Calculated properties

Q: What does DFT (r2SCAN) give for VNb5Sb2 [#115]?
A: The theoretical VBM–CBM gap is 0.00 eV.

Task: estimate the hybrid DFT (HSE06) result for SrTe3O8 [C2/c].
Answer: theoretical VBM–CBM gap 3.86 eV

Q: What does hybrid DFT (HSE06) give for LaBaRb2F8 [#119]?
A: The theoretical VBM–CBM gap is 0.23 eV.

Task: estimate the hybrid DFT (HSE06) result for TiMn2Na3Se6 [#12].
Answer: theoretical VBM–CBM gap 0.00 eV

Q: What does hybrid DFT (HSE06) give for CdI2-type GeI2 [#164]?
A: The theoretical VBM–CBM gap is 2.58 eV.
Experiment gives GeI2 (P-3m1) a band gap of 2.59 eV (optical measurement).

Q: What does DFT (r2SCAN) give for Pt5Ni7 [#21]?
A: The theoretical VBM–CBM gap is 0.00 eV.

Task: estimate the r2SCAN+U result for Ba2MnAs2O8 [#2].
Answer: theoretical VBM–CBM gap 2.77 eV

Task: estimate the hybrid DFT (HSE06) result for V2O9P2 [#62].
Answer: theoretical VBM–CBM gap 2.58 eV

Q: What does hybrid DFT (HSE06) give for Ag2AuBi [P4/mmm]?
A: The theoretical VBM–CBM gap is 0.00 eV.

Q: What does hybrid DFT (HSE06) give for Sm3BiO7 [Cmcm] (remark: 4f levels left out)?
A: The theoretical VBM–CBM gap is 2.68 eV.

Q: What does hybrid DFT (HSE06) give for CdErCsSe3 [#63] (remark: 4f levels left out)?
A: The theoretical VBM–CBM gap is 3.14 eV.

Task: estimate the hybrid DFT (HSE06) result for CaLi2SiO4 [#121].
Answer: theoretical VBM–CBM gap 7.23 eV

Q: What does hybrid DFT (HSE06) give for Sr2SiS8O28 [#14]?
A: The theoretical VBM–CBM gap is 7.20 eV.

Q: What does r2SCAN+U give for MoPu2Ba3O9 [#7]?
A: The theoretical VBM–CBM gap is 1.24 eV.

Task: estimate the hybrid DFT (HSE06) result for YGd5N6 [#12].
Answer: theoretical VBM–CBM gap 0.14 eV

Task: estimate the r2SCAN+U result for Sr2Pb2GdCu3O8 [P4/mmm].
Answer: theoretical VBM–CBM gap 0.99 eV

Task: estimate the hybrid DFT (HSE06) result for Au3TlO6 [#12].
Answer: theoretical VBM–CBM gap 2.44 eV

Q: What does hybrid DFT (HSE06) give for RbCaVBr6 [P312]?
A: The theoretical VBM–CBM gap is 2.67 eV.

Q: What does r2SCAN+rVV10 give for InCe3Rb3Se8 [#166]?
A: The theoretical VBM–CBM gap is 0.00 eV.

Task: estimate the hybrid DFT (HSE06) result for NbLaBa2O6 [#87].
Answer: theoretical VBM–CBM gap 4.57 eV

Task: estimate the hybrid DFT (HSE06) result for NpInCaCl6 [#163].
Answer: theoretical VBM–CBM gap 3.83 eV

Task: estimate the hybrid DFT (HSE06) result for AmFe2RaO5 [#129].
Answer: theoretical VBM–CBM gap 1.44 eV

Q: What does hybrid DFT (HSE06) give for Li3VCl6 [C2]?
A: The theoretical VBM–CBM gap is 2.92 eV.

Task: estimate the hybrid DFT (HSE06) result for Ta2Fe4O9 [#9].
Answer: theoretical VBM–CBM gap 3.05 eV

Task: estimate the hybrid DFT (HSE06) result for MgGd2Na2Si4O12F2 [#14].
Answer: theoretical VBM–CBM gap 6.91 eV

Q: What does r2SCAN+rVV10 give for HgBiCl3 [#2]?
A: The theoretical VBM–CBM gap is 1.65 eV.

Q: What does hybrid DFT (HSE06) give for Sr2Co(SeO3)3 [P-1]?
A: The theoretical VBM–CBM gap is 4.58 eV.

Q: What does hybrid DFT (HSE06) give for NbTlB2O6 [#33]?
A: The theoretical VBM–CBM gap is 4.80 eV.

Q: What does r2SCAN+rVV10 give for BiY3Se6 [#11]?
A: The theoretical VBM–CBM gap is 1.78 eV.

Q: What does hybrid DFT (HSE06) give for RbSiH3 [P21/m]?
A: The theoretical VBM–CBM gap is 2.81 eV.

Task: estimate the hybrid DFT (HSE06) result for In2BiS4 [#126].
Answer: theoretical VBM–CBM gap 2.70 eV

Task: estimate the hybrid DFT (HSE06) result for ZrNp3Cs3Se8 [#166].
Answer: theoretical VBM–CBM gap 1.26 eV